hexagonal TiMoS₄ (#187), phosphorus-on-sulfur substitution (PS) (next to 3 Mo), 1 in 16 by DFT-LDA → density of states within about 0.4 eV of the Fermi level 0.358 states/eV per atom
L12 Ni₃Pd (#221), neutral oxygen interstitial (Oᵢ), 32-atom cell by GGA-PBE → density of states within about 0.4 eV of the Fermi level 1.515 states/eV per atom, spin polarisation near the Fermi level -63.91 %, largest spin moment on one atom 0.724 μB
orthorhombic PtPdSi₂ (#31), germanium-on-silicon substitution (GeSi) (site 1 of 2), 1 in 16 by DFT-LDA → density of states within about 0.4 eV of the Fermi level 0.268 states/eV per atom
orthorhombic ordered Sn₀.₄Ge₀.₃Si₀.₃ (#44) by LAK → density of states within about 0.4 eV of the Fermi level 0.049 states/eV per atom
monoclinic ordered WGe₀.₄Si₁.₆ (#12) by optB88-vdW → density of states within about 0.4 eV of the Fermi level 0.167 states/eV per atom
tetragonal TiTaRuCo (#99) by DFT-LDA → density of states within about 0.4 eV of the Fermi level 1.089 states/eV per atom, largest spin moment on one atom 0.001 μB
orthorhombic Fe₂PtNi₉ (#65) by GGA-PBEsol → density of states within about 0.4 eV of the Fermi level 1.084 states/eV per atom, spin polarisation near the Fermi level -51.35 %, largest spin moment on one atom 2.817 μB
trigonal PtSTe (#156) by r²SCAN → density of states within about 0.4 eV of the Fermi level 0.234 states/eV per atom
tetragonal V₂CN (#123), phosphorus-on-carbon substitution (P_C), 1 in 8 by DFT-LDA → density of states within about 0.4 eV of the Fermi level 0.671 states/eV per atom
orthorhombic HfTaSi (#69), niobium-on-tantalum substitution (NbTa), 8.33% Nb by vdW-DF-C09 → density of states within about 0.4 eV of the Fermi level 0.535 states/eV per atom
trigonal Mo₄AlCP₂ (#164), neutral molybdenum monovacancy (VMo) (next to 3 C), 32-atom cell by GGA-PBE → density of states within about 0.4 eV of the Fermi level 0.675 states/eV per atom
CdSnSb2 (R3m), S substituting for Sb (next to 1 Cd and 3 Sn), 1 in 14 by r²SCAN → density of states within about 0.4 eV of the Fermi level 0.260 states/eV per atom
tetragonal HfTaC₂ (#123) by GGA-PBEsol → density of states within about 0.4 eV of the Fermi level 0.262 states/eV per atom, shear modulus (Hill average) 216.0 GPa, Young's modulus (Hill average) 522.8 GPa, elastic constant C11 570.6 GPa, elastic constant C12 202.9 GPa, elastic constant C13 125.1 GPa [observed: HfTaC2 (alloy, Fm-3m): Young's modulus 559.3 GPa]
Y2PtZn (P4/mmm), Ga substituting for Zn, 10% Ga by r²SCAN → density of states within about 0.4 eV of the Fermi level 0.536 states/eV per atom
orthorhombic ordered Pt₂Ge₀.₅Si₀.₅ (#65), indium-on-germanium substitution (InGe), 1 in 4 by GGA-PBE → density of states within about 0.4 eV of the Fermi level 0.302 states/eV per atom
rhombohedral TiTaCN (#160), sulfur-on-carbon substitution (SC), 1 in 7 by GGA-PBEsol → density of states within about 0.4 eV of the Fermi level 0.382 states/eV per atom
hexagonal ThNiIn (#189), platinum-on-nickel substitution (PtNi) (next to 3 In and 6 Th), 11.1% Pt by GGA-PBEsol → density of states within about 0.4 eV of the Fermi level 0.614 states/eV per atom
Nb₂CSn MAX phase, neutral carbon monovacancy (VC), 32-atom cell by SCAN → density of states within about 0.4 eV of the Fermi level 0.476 states/eV per atom
rhombohedral GaBPAs (#160), neutral interstitial phosphorus (Pᵢ), 28-atom cell by GGA-PBEsol → density of states within about 0.4 eV of the Fermi level 0.148 states/eV per atom
NbTaTi2Si4 (Pmmm), Al substituting for Si (site 2 of 2), 1 in 16 by GGA-PBEsol → density of states within about 0.4 eV of the Fermi level 0.524 states/eV per atom
trigonal ordered W₀.₂₅Mo₀.₇₅N (#156), oxygen-on-nitrogen substitution (ON) (site 8 of 8), 4.17% O by r²SCAN → density of states within about 0.4 eV of the Fermi level 0.403 states/eV per atom
Mg14SiBi (Amm2), neutral Mg vacancy (site 6 of 7), 32-atom cell by GGA-PBE → density of states within about 0.4 eV of the Fermi level 0.446 states/eV per atom
tetragonal Ba₂CaPbO (#123) by PW91 → density of states within about 0.4 eV of the Fermi level 0.254 states/eV per atom
tetragonal Ba₂NbTiO₆ (#123), lanthanum-on-barium substitution (LaBa), 25% La by GGA-PBE → density of states within about 0.4 eV of the Fermi level 0.277 states/eV per atom
cubic GaTa₄Se₈ (#216), neutral antisite gallium on the selenium sublattice (GaSe) (3-fold site), 26-atom cell by LAK → density of states within about 0.4 eV of the Fermi level 0.272 states/eV per atom
α-NiS (P63/mmc), (11-20) surface, 6.8 Å film by GGA-PBE → density of states within about 0.4 eV of the Fermi level 1.095 states/eV per atom
C15 ZrV₂, neutral zirconium monovacancy (v_Zr), 24-atom cell by RPBE → density of states within about 0.4 eV of the Fermi level 1.472 states/eV per atom
HfZrNb2O8 (P-4m2) by GGA-PBE (remark: doubtful: the average over energy may be far from the value at the Fermi level itself, and can even change the other way) → density of states within about 0.4 eV of the Fermi level 0.515 states/eV per atom
spinel CuRh₂Se₄, arsenic-on-selenium substitution (AsSe), 3.12% As by GGA-PBE → density of states within about 0.4 eV of the Fermi level 0.381 states/eV per atom
cubic iron triantimonide (#204), silver-on-iron substitution (AgFe), 1 in 8 by DFT-LDA (remark: doubtful) → density of states within about 0.4 eV of the Fermi level 0.630 states/eV per atom, spin polarisation near the Fermi level -36.84 %, net spin moment of the cell 3.862 μB
HfZr2N3 (P-3m1), neutral N vacancy (next to 3 Hf and 3 Zr), 24-atom cell by AM05 → density of states within about 0.4 eV of the Fermi level 0.344 states/eV per atom
CoNi3Si8 (Pmmm) by DFT-LDA → density of states within about 0.4 eV of the Fermi level 0.192 states/eV per atom